{"formula": "Pb₅CdS₆", "sg": "C2/m, #12", "xc": "DFT (PBEsol)", "volume per atom [Å³ per atom]": 25}
{"formula": "ordered Si₀.₃₇₅Ge₀.₆₂₅O₂", "sg": "P1, #1", "xc": "rigid-ion Morse (force field)", "volume per atom [Å³ per atom]": 13}
{"formula": "CrRh₃", "sg": "P6̄m2, #187", "xc": "DFT (PBEsol)", "volume per atom [Å³ per atom]": 13}
{"formula": "Pb₅SnS₆", "sg": "P2/m, #10", "xc": "DFT (PBEsol)", "volume per atom [Å³ per atom]": 25}
{"formula": "TiTa₂", "sg": "I4/mmm, #139", "xc": "DFT (r2SCAN)", "volume per atom [Å³ per atom]": 18}
{"formula": "RbNiBr₃", "sg": "P6₃/mmc, #194", "experiment": "volume 28.40 Å³/atom (diffraction)", "xc": "hybrid DFT (HSE06)", "remark": "not the ground state", "volume per atom [Å³ per atom]": 30}
{"formula": "Al₄CS₄", "sg": "Cmc2₁, #36", "xc": "DFT (r2SCAN)", "volume per atom [Å³ per atom]": 20}
{"formula": "ordered Hg₀.₅Zn₀.₅S₀.₅Te₀.₂₅Se₀.₂₅", "sg": "Cm, #8", "xc": "N12", "volume per atom [Å³ per atom]": 25}
{"formula": "rock-salt CdS", "experiment": "CdS (F-43m): volume 24.81 Å³/atom (diffraction)", "xc": "SCAN+rVV10", "volume per atom [Å³ per atom]": 20}
{"formula": "Sc₄AsSe₄", "sg": "I4/m, #87", "xc": "PET-OMat-S (machine-learned potential)", "volume per atom [Å³ per atom]": 23}
{"formula": "Pd₄AgAu₃Zn₂", "sg": "Amm2, #38", "xc": "PET-OMAD-S (machine-learned potential)", "volume per atom [Å³ per atom]": 15}
{"formula": "CoNi₃Cu₂", "sg": "P3̄m1, #164", "xc": "EAM (force field)", "volume per atom [Å³ per atom]": 11}